Calculated properties

With DFT-HSE06, we obtain for Sr2CoO3Cl (P4/nmm) (no spin) an atomic volume of 15.3 A^3/atom. As measured, Sr2CoO3Cl (P4/nmm) has a volume of 15.57 Å³/atom (diffraction).